Calculated properties

crystal & space group & case & method & volume [Å³/atom] & experiment \\
\hline
tetragonal Zn₂LaTaN₄ & I4̄m2 & at 6 GPa & WC & 12.4 & - \\
chalcopyrite CuGaS₂ & - & started as I-42d & DFT (PBE) & 19.2 & volume 18.75 Å³/atom (diffraction) \\
rhombohedral PbTi₂SnO₆ & R32 & - & SevenNet-0 (machine-learned potential) & 12.4 & - \\
tetragonal GaPO₄ & I4̄ & - & PET-OMAD-S (machine-learned potential) & 15.1 & GaPO4 (P3121): volume 12.74 Å³/atom (293 K, diffraction) \\
orthorhombic Ag₂ZnSnTe₄ & Ama2 & - & SevenNet-0 (machine-learned potential) & 33.6 & - \\
monoclinic MgGe₃O₇ & C2 & - & rigid-ion Morse (force field) & 11.3 & - \\
monoclinic La₃ScO₆ & Cm & - & DFT (PBE) & 16.8 & - \\
Ti3MoSe8 & P-6m2 & - & rVV10 & 22.4 & - \\
cubic NaScHfTiO₆ & F4̄3m & - & r2SCAN meta-GGA & 12.1 & - \\
triclinic In₅Ga₃O₁₂ & P1 & +2% biaxial strain in the (001) plane & DFT (PBE) & 11.8 & - \\
Sr2RhO2S2 & Imm2 & +0.75% uniaxial strain along [001] & DFT (PBE) & 18.8 & - \\
monoclinic MnNiO₂ & P2/m & - & rigid-ion Morse (force field) & 10.0 & - \\